r²SCAN+U run on triclinic Co15O28 [P-1] finished: ΔE_hull = 181 meV atom⁻¹, density = 4.93 g cm⁻³
r²SCAN shifted to the HSE06 gap run on La2H4S [R-3m] finished: long-wavelength index of refraction = 2.43, high-frequency relative permittivity = 5.91, real part of the complex refractive index at 589 nm = 2.57, double refraction at long wavelengths = 0.075, Δn at 589 nm = 0.083, Abbe number = 13
r²SCAN shifted to the HSE06 gap+SOC run on Fr2TlLuF6 [Fm-3m] finished: long-wavelength index of refraction = 1.63, high-frequency relative permittivity = 2.67, real part of the complex refractive index at 589 nm = 1.65, Abbe number = 45, threshold energy for direct absorption of 1 per micrometer = 5.81 eV, calculated optical absorption onset relative to Eg = 0.19 eV
r²SCAN+U run on monoclinic vanadyl molybdate [Cm] finished: largest local spin moment inside an integration sphere = 0.63 μ_B [expt.: VMoO5 (P4/n): ordered moment 0.41 μB (for V, 2 K, neutron powder diffraction)]
DFT (r2SCAN) run on PbMgPuO6 [P-31c] finished: size of the spin moment per plutonium atom with spin-orbit interaction included = 1.11 μ_B
DFT (r2SCAN) run on orthorhombic CsTl2F7 [Cmmm] finished: average electron effective mass = 0.43 m_e
DFT (r2SCAN) run on orthorhombic Pd4AlSn [Pnma] finished: Pd–Al nearest-neighbor distance = 2.49 Å, Pd–Sn nearest-neighbor distance = 2.62 Å
DFT (r2SCAN) run on cubic Sr3Cu4Ga4 [I-43m] finished: magnitude of CQ(Cu) = 4.36 MHz, highest-frequency Cu NQR line = 2.18 MHz, EFG tensor eigenvalue Vzz for Ga = -7.96 ×10²¹ V/m², electric field gradient asymmetry η at the gallium nucleus = 0.00, magnitude of CQ(Ga) = 32.9 MHz, highest-frequency Ga NQR line = 16.5 MHz
DFT (r2SCAN) run on monoclinic KLiBe2F6 [C2/c] finished: ΔE_hull = 14 meV atom⁻¹, cohesive energy Ec = 4.90 eV atom⁻¹, density = 2.67 g cm⁻³
DFT (r2SCAN) run on orthorhombic Mg2NiP [Amm2] finished: imaginary dielectric function ε2 (interband only) at 0.5 eV = 9.1, imaginary dielectric function ε2 (interband only) at 0.75 eV = 41, imaginary dielectric function ε2 (interband only) at 1 eV = 39, imaginary dielectric function ε2 (interband only) at 1.25 eV = 22, imaginary dielectric function ε2 (interband only) at 1.5 eV = 17, imaginary dielectric function ε2 (interband only) at 2 eV = 11
DFT (r2SCAN) run on Sc3Pd2Al [P4/mmm] finished: free-carrier plasma frequency = 4.59 eV, square root of the mean-square Fermi velocity = 4.57 ×10⁵ m/s, electrical resistivity times electron MFP = 12.2 ×10⁻¹⁶ Ω m², minimum plasma energy ħω_p = 3.38 eV, largest principal plasma frequency = 5.09 eV, figure of merit ρλ along the optimal transport axis = 10.7 ×10⁻¹⁶ Ω m²
DFT (r2SCAN) run on rhombohedral La4ZnIn2 [R-3m] (remark: metallic, and in good metals electrons carry most of the heat) finished: K/G = 2.89, longitudinal sound velocity vL = 3.09 km/s, S-wave velocity VS = 1.51 km/s, Debye sound velocity vD = 1.69 km/s, Debye temperature = 157 K, minimum lattice thermal conductivity = 0.33 W/m-K
DFT (r2SCAN) run on hexagonal YNi2Al3 [P6/mmm] finished: modulus of rigidity (G) = 84.7 GPa, modulus of elasticity = 207 GPa, Poisson coefficient = 0.22, density = 5.07 g cm⁻³, hydrostatic bulk modulus = 123 GPa, universal anisotropy factor AU = 0.05
DFT (r2SCAN) run on tetragonal PrPtSi [I41md] (remark: metallic, and in good metals electrons carry most of the heat) finished: K/G = 2.85, longitudinal sound velocity vL = 4.37 km/s, S-wave velocity VS = 2.14 km/s, Debye sound velocity vD = 2.40 km/s, Debye temperature = 257 K, minimum lattice thermal conductivity = 0.62 W/m-K
DFT (r2SCAN) run on tetragonal Y8RhPt5 [I-4] finished: g(EF) = 0.50 per eV per atom
DFT (r2SCAN) run on CuPO4 [Pnma] finished: average electron effective mass = 0.54 m_e
DFT (r2SCAN) run on hexagonal Zr6PdAl2 [P-62m] finished: reflectivity at 450 nm = 57 %, reflectivity at 550 nm = 54 %, reflectivity at 633 nm = 56 %, reflectivity at 650 nm = 56 %
DFT (r2SCAN) run on Y2Rh2Sn3 [C2/m] finished: free-carrier plasma frequency = 3.67 eV, square root of the mean-square Fermi velocity = 4.38 ×10⁵ m/s, electrical resistivity times electron MFP = 17.7 ×10⁻¹⁶ Ω m², minimum plasma energy ħω_p = 3.05 eV, largest principal plasma frequency = 4.17 eV, figure of merit ρλ along the optimal transport axis = 14.0 ×10⁻¹⁶ Ω m²
DFT (r2SCAN) run on monoclinic CoRhSn4 [C2/c] finished: g(EF) = 0.29 per eV per atom
DFT (r2SCAN) run on tetragonal YMn4Ga4Al4 [I4/mmm] finished: modulus of rigidity (G) = 69.6 GPa, modulus of elasticity = 163 GPa, Poisson coefficient = 0.17, density = 5.70 g cm⁻³, hydrostatic bulk modulus = 80.2 GPa, universal anisotropy factor AU = 0.13
DFT (r2SCAN) run on CoNiCu [P4/nmm] finished: ΔHf = 0.02 eV atom⁻¹
DFT (r2SCAN) run on triclinic ThP4O12 [P-1] finished: energy separation between the two highest valence bands = 0.00 eV
DFT (r2SCAN) run on orthorhombic PdZn2Al6 [Immm] finished: mean imaginary part of the interband dielectric function from 800 to 2500 nm = 22
DFT (r2SCAN) run on La2Ni2Sb [P4/mbm] finished: N(EF) including spin-orbit coupling = 0.74 per eV per atom